crystal  space group  system  theory  remark  result  observed
TaSe2  -  ultrathin sheet, two stacked monolayers, same orientation, selenium over hollow sites  PBE+D3(BJ)  -  a-axis lattice constant 3.431 Å; mean nearest-neighbour distance 2.598 Å; vertical distance between the top and bottom atoms 9.665 Å; distance between the centres of the two layers 6.296 Å  -
Cr3Si-type AlNb3  -  -  DFT (PBE)  -  calculated E_gap 0.00 eV  band gap = 0 eV (a metal, no gap)
TiZrSiGe  No. 4  2/2 SL  DFT (PBE)  -  crystal density 5.863 g/cm³; mean nearest-neighbour distance 2.573 Å; a-axis lattice constant 6.834 Å; lattice parameter b 5.243 Å; lattice parameter c 7.582 Å; cell angle beta (conventional cell) 90.03 °  -
HgGeSe2  -  sheet, two layers, turned 180°, Se over Se  rev-vdW-DF2  -  interlayer binding energy of the bilayer 0.202 J/m²  -
TiS2  -  sheet, two layers, parallel, S over Ti  vdW-DF-cx  -  interlayer binding energy of the bilayer 0.356 J/m²  -
MnCoSi  P63/mmc  -  DFT (r2SCAN)  -  electronic DOS in a window of about ±0.4 eV centered on the Fermi energy 0.646 states/eV per atom; spin polarization around the Fermi energy -18.50 %; highest spin moment of any atom 2.788 μ_B  MnCoSi (TiNiSi type, Pnma): ordered moment = 3 μB (for Mn, approximate)
InAlCu2O4  No. 156  2/2 SL  DFT (PBE)  -  calculated E_gap 0.00 eV  -
Zr2S2TeSe  No. 156  -  PBE+D3(BJ)  doubtful  lattice parameter c 24.16 Å  -